First-principles data

T2-phase Ta$_5$GeB$_2$, wavelength: 633, thickness: 10 | DFT (r2SCAN) | lowest plasma energy E$_p$ over electric-field directions 3.50 eV | intermediate-to-maximum principal plasma frequency ratio 1 | optical reflectance for 633 nm light 52 % | LSPR quality factor −ε′/ε″ (λ = 633 nm) 0.00 | CIELAB lightness 76 | CIELAB a* 1
Zr$_2$RaO$_5$(1 0 0) [C2/m, no. 12] | DFT (r2SCAN) | surface energy γ 1.0 J m-2
ZnCdMg$_2$S$_4$ [I-42m, no. 121] | harmonic phonons in HSE06 (as a correction to r2SCAN's) | ⟨ω$_{ph}$⟩ (HSE06) 220 cm⁻¹ | HSE06 zero-point energy 40.9 meV/atom | phonon ω$_{min}$ over cell-doubling q (HSE06, < 0 if imaginary) 55 cm⁻¹ | highest HSE06 phonon frequency 403 cm⁻¹ | per-axis RMS thermal displacement of Zn atoms at 0 K from HSE06 0.04841 Å
L12 Pt$_3$Y [Pm-3m, no. 221] | the Boltzmann equation for a metal (r2SCAN, scaled by Ziman's formula, with PBEsol's spin-orbit correction) | phonon-limited resistivity at 77 K from the Ziman formula (r2SCAN, including any spin-orbit correction) 3.48 micro-ohm cm
L10 PtCo [P4/mmm, no. 123] | r2SCAN, with independent particles | Im(ñ) of the film at 248 nm 2.32 | film RI at 248 nm 1.41
NiBiO$_3$ [P2$_1$/c, no. 14] | DFT (r2SCAN) (remark: the magnetic order is undecided) | net spin moment 0.2 μB/atom
LaCrPO6 [Cc] | Boltzmann equation in r2SCAN+U | coherence fraction κ$_C$/κ$_L$ at 300 K (r2SCAN+U, BTE) 13.82 % | mode-averaged phonon linewidth normalized by frequency at 300 K in r2SCAN with a Hubbard U correction 2.7 %
FeGe$_3$(0 0 1) [P-1, no. 2] | DFT (r2SCAN) | WF 4.5 eV
SnPdRh [Pnma, no. 62] | r2SCAN, for the best-conducting or the mean polarisation (remark: above a zero of ε1 at 3.34 eV that is too damped to count) | energy of the lowest-lying plasmon mode for the most conducting or the mean polarization 19.03 eV
LuAP (AlLuO$_3$), (1 2 0)-oriented surface | DFT (r2SCAN) | surface energy γ 1.9 J m-2
Pb$_3$Gd [Pm-3m, no. 221] | r2SCAN+rVV10 | net spin moment 0.0 μB/atom
Mo$_3$Fe$_2$O$_{12}$ [Pbcn, no. 60] | r2SCAN+U (remark: without LO-TO splitting) | top zone-centre optical mode 1002 cm⁻¹
Sr$_2$GeSe$_4$ [Ama2, no. 40], wavelength: 589 | HSE06 with independent particles, at 589 nm | sub-direct-gap refractive index at 589 nm calculated with the HSE06 hybrid functional 2.46 | 589 nm birefringence with the HSE06 hybrid functional (if the photon energy is less than the direct gap) 0.075
Ga-jadeite (GaNaSi$_2$O$_6$) | DFT (r2SCAN) | lattice contribution to the thermal conductivity along a at 300 K (Boltzmann transport, r2SCAN functional) 5.60 W m-1 K-1 | κ$_{ph}$(300 K) parallel to b from the Peierls–Boltzmann equation at the r²SCAN level 5.92 W m-1 K-1 | phonon thermal conductivity along the c axis at 300 K from r2SCAN Boltzmann transport calculations 9.02 W m-1 K-1 | phonon mean free path at which the normalized cumulative κ$_L$ reaches 0.5 (BTE with r2SCAN, T = 300 K) 29.3 nm | isotropic average of the lattice thermal conductivity tensor at 300 K without isotopic disorder (phonon Boltzmann equation, r2SCAN meta-GGA) 6.96 W m-1 K-1 | τ$_{4ph}$⁻¹/τ$_{tot}$⁻¹ for heat-carrying modes (r2SCAN-BTE, T = 300 K) 9.0 %
Nb$_4$Ba$_3$O$_{12}$ [Im-3m, no. 229], temperature: 300 | Boltzmann equation in PET-OMat, on a structure that the potential relaxed and DFT didn't (remark: without scattering by electrons or spins; metallic, and in good metals electrons carry most of the heat; the lattice part leaves out scattering by electrons, so may be too high) | Tr(κ$_L$)/3 at 300 K (BTE, ML interatomic potential) 8.17 W m-1 K-1 | maximum directional lattice thermal conductivity κ$_{lat}$ at T = 300 K (BTE with MLIP force constants) 8.17 W m-1 K-1 | MLIP-BTE phonon thermal conductivity at 300 K, minimised over all directions 8.17 W m-1 K-1 | max-to-min anisotropy ratio of the phonon thermal conductivity at 300 K from BTE calculations with a machine-learned force field 1.00 | κ$_L$,avg (300 K, isotopically pure, BTE, MLIP) 8.20 W m-1 K-1 | BTE-calculated a-axis lattice thermal conductivity κ$_L$ at T = 300 K using a machine learning potential (MLP) 8.17 W m-1 K-1
Cr$_3$AlMn$_2$S$_8$ [R-3m, no. 166] | DFT (r2SCAN) | bulk modulus B 89 GPa
BeCdGe$_2$N$_4$(1 1 0) [I-4, no. 82] | DFT (r2SCAN) | surface energy γ 1.7 J m-2
Tl2Mn2O7 [Fd-3m] | DFT (r2SCAN) (remark: only rough, in a semimetal) | intermediate-to-maximum principal plasma frequency ratio 1
FeCa$_2$LiN$_2$ [P4$_2$/mnm, no. 136] | a symmetry test for piezoelectricity | highest thin-film figure of merit for energy harvesting (e31,f²/ε) 0.0 GPa | hydrostatic piezoelectric strain constant 0.0 pC/N | maximum shear piezoelectric coefficient 0.0 pC/N | max. thickness-shear k² 0.0 %
sulvanite NbCu$_3$S$_4$ [P-43m, no. 215] | DD-r2SCANH with spin-orbit coupling | difference between the lowest direct and fundamental band gaps (E$_{dir}$ − E$_g$) in DD-r2SCANH 0.50 eV
NaCl-type PrN | r2SCAN+rVV10 | ΔH$_f$ -1.6 eV per atom [observed: formation enthalpy = -321.3 kJ/mol (powder, 298 K, oxide melt solution calorimetry)]
ScYSrTe$_4$ [P2/m, no. 10] | r2SCAN+rVV10 | bulk modulus B 36 GPa
Ga$_9$Pt$_2$Y$_3$ [Immm, no. 71] | r2SCAN, from the optical spectrum | free-carrier plasma energy 4.02 eV
ErLi$_2$NaI$_6$ [C2, no. 5] | r2SCAN+rVV10 | frequency of the lowest-lying optic mode at the zone centre 43 cm⁻¹ | max. Gamma-point phonon frequency (incl. LO/TO splitting) 249 cm⁻¹ | mean wavenumber of the polar vibrational modes 108 cm⁻¹